[r²SCAN+rVV10] orthorhombic Ba2Cu3P [Pmm2, orthorhombic], in the unit cell of Ba2Pd3P: computed band gap Eg = 0.00 eV
[WC] La4Ag3Zn [P4/mmm], at 8 GPa: cell volume per atom = 23.1 Å³/atom
[HISS] tetragonal Co2HfSi2 [I4/mmm, tetragonal]: cell volume per atom = 12.8 Å³/atom
[AM05] trigonal MgCd2S3 [P-3m1, trigonal]: static relative permittivity = 25.3
[PBEsol] tetragonal La2NiPd [P4/mmm, tetragonal]: DOS within ~0.2 eV of EF = 0.957 states/eV per atom, isotropically averaged Drude plasma energy = 5.190 eV, unscreened plasma energy in the basal plane = 5.317 eV, intraband plasma frequency ωp (E ∥ c) = 4.925 eV, product of resistivity and electron mean free path, averaged over directions = 9.256 10⁻¹⁶ Ω m², resistivity–mean free path product in the basal plane = 8.699 10⁻¹⁶ Ω m²
[PBEsol] monoclinic PbGeSn2S3Se [Pm, monoclinic]: mean interatomic distance between lead and its 6 nearest neighbouring atoms = 2.942 Å, mean interatomic distance between germanium and its 6 nearest neighbouring atoms = 2.848 Å
[r²SCAN+SOC] CuAl5 [I4/mcm]: DOS within ~0.4 eV of EF = 0.324 states/eV per atom
[DD-RSH-CAM] monoclinic BaCF [C2/m, monoclinic], +2.4% biaxial strain parallel to (001): computed band gap Eg = 6.55 eV
[PBEsol] tetragonal ordered AlAs0.2Sb0.8 [I-4, tetragonal]: cell volume per atom = 27.9 Å³/atom
[LDA] L12 TiPd3 [Pm-3m, cubic]: formation energy from the elements = -0.70 eV atom⁻¹ [observed: TiPd3 (P63/mmc): formation enthalpy -260 kJ/mol]
[PBEsol] rhombohedral Zr2Rh3Si [R-3m, rhombohedral]: bulk modulus = 210 GPa
[DD-RSH-CAM] Al2NP [Pmc21], at 8 GPa: computed band gap Eg = 1.48 eV
[rVV10] NbOClBr2 [C2], -0.8% uniaxial strain along [100] (remark: without LO-TO splitting): maximum zone-center phonon frequency (no LO-TO splitting) = 596 cm-1
[HSE06] tetragonal Mn2FeIn [P4/mmm, tetragonal] (remark: doubtful): formation energy from the elements = 0.02 eV atom⁻¹
[r²SCAN+D3(BJ)-ATM] monoclinic ordered Zr0.5Ti0.5Zn5 [C2/m, monoclinic]: formation energy from the elements = -0.16 eV atom⁻¹
[BEEF-vdW] HfCo2Ag [P4/mmm]: DOS within ~0.2 eV of EF = 0.731 states/eV per atom, mean Fermi speed = 2.077 10⁵ m/s, spin polarisation in the vicinity of the Fermi level = -87.38 %, Hill shear modulus = 80.02 GPa, aggregate Young's modulus Y (VRH) = 205.0 GPa, elastic stiffness coefficient c11 = 242.2 GPa
[r²SCAN+D3(BJ)] tetragonal GaPSe4 [P-42c, tetragonal] (remark: without LO-TO splitting): maximum zone-center phonon frequency (no LO-TO splitting) = 447 cm-1
[HSE12s+SOC] rhombohedral CdHg3ZnS5 [R3m, rhombohedral]: cell volume per atom = 24.4 Å³/atom
[rMS-RPBEl] cubic CuPdP [F-43m, cubic]: DOS within ~0.2 eV of EF = 0.488 states/eV per atom, mean Fermi speed = 7.895 10⁵ m/s
[r2SCAN] MgAl2O4 spinel, -1% biaxial strain parallel to (110): cell volume per atom = 9.3 Å³/atom [observed: unstrained MgAl2O4 (Fd-3m): volume 9.45 Å³/atom (diffraction)]
[r2SCAN] Zr4RuCu [Cmmm]: density ρ = 7.640 g/cm3, average nearest-neighbour interatomic distance = 2.832 Å, unit-cell edge length a = 4.627 Å, cell parameter along the b axis = 10.76 Å, lattice constant c = 4.622 Å, mean bond length between the Ru site and its 8 nearest neighbours = 2.834 Å
[TM] cubic CoRh7 [Fm-3m, cubic] (remark: not the ground state): formation energy from the elements = 0.03 eV atom⁻¹
[r2SCAN] ScMo5 [P4/mmm]: DOS within ~0.2 eV of EF = 0.739 states/eV per atom, isotropically averaged Drude plasma energy = 5.410 eV, unscreened plasma energy in the basal plane = 6.129 eV, intraband plasma frequency ωp (E ∥ c) = 3.563 eV, product of resistivity and electron mean free path, averaged over directions = 9.105 10⁻¹⁶ Ω m², resistivity–mean free path product in the basal plane = 7.152 10⁻¹⁶ Ω m²
[LDA] Cu3TaS2Te2 [Cmm2]: direction-averaged hole mass mh (harmonic mean) = 0.473 m₀
[HSE06] Ba2SiO4 [P21/m]: cell volume per atom = 18.1 Å³/atom [observed: Ba2SiO4 (Pnma): volume 15.84 Å³/atom (diffraction)]
[PBEsol] MgTi2Ir [Fm-3m]: DOS within ~0.2 eV of EF = 1.034 states/eV per atom, mean Fermi speed = 2.067 10⁵ m/s, Hill shear modulus = 43.45 GPa, aggregate Young's modulus Y (VRH) = 119.3 GPa, elastic stiffness coefficient c11 = 198.5 GPa, elastic stiffness coefficient c12 = 135.6 GPa
[GFN1-xTB (tight binding)] Cu, uniaxial strain ε = -2% along [001]: cell volume per atom = 14.0 Å³/atom [observed: unstrained Cu (Fm-3m): volume 11.81 Å³/atom (diffraction)]
[HSEsol] monoclinic KHS [P21/m, monoclinic]: cell volume per atom = 22.4 Å³/atom
[r2SCAN] tetragonal HgCu4 [I4/m, tetragonal]: cell volume per atom = 13.3 Å³/atom
[r2SCAN] AgIn2AsSe2 [I-4m2] (remark: doubtful): lattice thermal conductivity parallel to c (300 K) = 0.997 W/(m·K)
[PBEsol] tetragonal MgCdPt2In2 [P-4m2, tetragonal]: lowest optical phonon frequency at Γ (imaginary shown as negative) = 72.52 cm-1
[HSE06] tetragonal Cd2Cu [P4/mmm, tetragonal]: computed band gap Eg = 0.00 eV